{"compound": "Sc3MoN4", "space_group": "P-1, #2", "method": "DFT (r2SCAN)", "volume [Å³ per atom]": 10.9}
{"compound": "BaPd2Sb2", "space_group": "P4/nmm", "method": "DFT (r2SCAN)", "volume [Å³ per atom]": 24.6}
{"compound": "AcPtAl", "space_group": "P213", "method": "DFT (r2SCAN)", "volume [Å³ per atom]": 25.7}
{"compound": "Sc4SbTe3", "space_group": "P6_3/mmc, #194", "method": "vdW-DF3-opt2", "volume [Å³ per atom]": 25.1}
{"compound": "CNAS (Ca3Al3NbSi2O14)", "method": "hybrid DFT (HSE06)", "volume [Å³ per atom]": 11.9}
{"compound": "Al3AsSe3", "space_group": "Cm, #8", "method": "DFT (r2SCAN)", "volume [Å³ per atom]": 24.6}
{"compound": "Bi3Se4", "space_group": "R-3m, #166", "method": "r²SCAN+rVV10", "volume [Å³ per atom]": 29.1, "experimental value": "volume = 29.67 Å³/atom (diffraction)"}
{"compound": "C14 MoBe2", "method": "r²SCAN+rVV10", "volume [Å³ per atom]": 10.3}